Computed values

Crystal & Symmetry & System & expt. & Theory & Remark & E$_{form}$ [eV per atom] \\
\hline
GaAl2AsSb2 & Cm & - & - & LDA & - & -0.3 \\
ScNbGa2 & P4/mmm & - & - & GGA-PBE & - & -0.4 \\
γ-Si$_{3}$N$_{4}$ & - & - & formation enthalpy -776 kJ/mol (powder, oxide melt drop solution calorimetry) & LAK & doubtful: it includes the strain energy of another functional's geometry & -1.0 \\
Sn2Zr3CGe4 & Imm2 & - & - & SCAN & doubtful: it includes the strain energy of another functional's geometry & 0.3 \\
orthorhombic Cd$_{3}$ZnS$_{2}$Se$_{2}$ & Cmm2, orthorhombic & - & - & GGA-PBEsol & - & -0.6 \\
monoclinic ordered Ge$_{0.625}$Si$_{0.375}$ & Pm, monoclinic & - & - & r²SCAN & - & 0.0 \\
Au2PbGeSe4 & I-4 & - & - & PET-OMat-S (machine-learned potential) & - & -0.1 \\
orthorhombic molybdenum niobium nitride (Mo$_{3}$NbN$_{4}$) & Cmmm, orthorhombic & - & - & GGA-PBEsol & - & -0.5 \\
kesterite Cu$_{2}$ZnSnS$_{4}$ & - & - & formation enthalpy -467.6 kJ/mol & revPBE & - & -0.4 \\
AuCu7In4 & P-3m1 & - & - & r²SCAN & - & 0.0 \\
trigonal ordered MoSe$_{1.5}$Te$_{0.5}$ & P3m1, trigonal & ordered, space group P3m1, 15% unlike pairs & - & PET-OMat-S+D3(BJ) (machine-learned potential) & - & -0.6 \\
Re2SSeTe2 & P3m1 & - & - & r²SCAN+rVV10 & doubtful: it includes the strain energy of another functional's geometry & 0.0 \\
cubic LaAlO3 & Pm-3m & - & LaAlO3 (perovskite, R-3c): formation enthalpy -1801.6 kJ/mol, or -3.7345 eV/atom (298 K) & r²SCAN & - & -3.7 \\
monoclinic IrNi2PdSi4 & Pm & - & - & GGA-PBE & doubtful: it includes the strain energy of another functional's geometry & -0.5 \\
orthorhombic intermetallic CaGa & Cmcm, orthorhombic & - & - & rSCAN & doubtful: it includes the strain energy of another functional's geometry & -0.5 \\
hexagonal Zr$_{3}$Co$_{3}$Ge$_{2}$Si & P-6, hexagonal & - & - & GGA-PBEsol & - & -0.8 \\
Ru6Ir & P-3m1 & - & - & GGA-PBE & doubtful: it includes the strain energy of another functional's geometry & 0.0 \\
trigonal gold gallium selenide (AuGaSe$_{2}$) & P3m1, trigonal & - & - & PET-MAD-S 1.6 (machine-learned potential) & - & -0.3 \\
Mg6CdZnS8 & Cmmm & - & - & LDA & - & -1.3 \\
hexagonal intermetallic LaNiLi & P-62m, hexagonal & - & - & GGA-PBEsol & doubtful: it includes the strain energy of another functional's geometry & -0.1 \\
rhombohedral HgSnNAs & R3m, rhombohedral & - & - & GGA-PBEsol & - & 0.4 \\
monoclinic InBNSb & Cm, monoclinic & - & - & rev-vdW-DF2 & doubtful: it includes the strain energy of another functional's geometry & 0.4 \\
trigonal indium gallium aluminum antimonide (In$_{2}$GaAlSb$_{4}$) & P3m1, trigonal & - & - & MACE-MPA-0 (machine-learned potential) & - & -0.1 \\
rhombohedral YAl$_{2}$BO$_{6}$ & R32, rhombohedral & - & - & GGA-PBEsol & - & -2.7 \\